Simulation summary

CsAlAsH [P3m1] by r2SCAN meta-GGA → formation enthalpy -0.6 eV per atom
lithium niobate-type magnesium titanate by RPA@r2SCAN → formation enthalpy -3.2 eV per atom; vs expt.: MgTiO3 (R-3): formation enthalpy -1570 kJ/mol (298 K, Kubaschewski's thermochemical tables)
FeRuP2 [Imm2] by SevenNet-l3i5 (machine-learned potential) (remark: doubtful: it relaxed to a cell whose proportions differ from the given one's by over 8%) → formation enthalpy -0.4 eV per atom
CdTiAlGa [Pmmm], superlattice period 1 + 1 by r2SCAN meta-GGA → formation enthalpy -0.3 eV per atom
SrMgPd₂Si₂ [P3̄m1] by SevenNet-0 (machine-learned potential) → formation enthalpy -0.7 eV per atom
Y2Ir2Zn [Immm] by DFT-LDA (remark: doubtful: it includes the strain energy of another functional's geometry) → formation enthalpy -0.8 eV per atom
MoWPt4 [Pmmm], 1 + 1 superlattice by PET-MAD-S 1.6 (machine-learned potential) → formation enthalpy -0.4 eV per atom
Ti₂CdAu [P4mm], superlattice period 1 + 1 by r2SCAN meta-GGA → formation enthalpy -0.3 eV per atom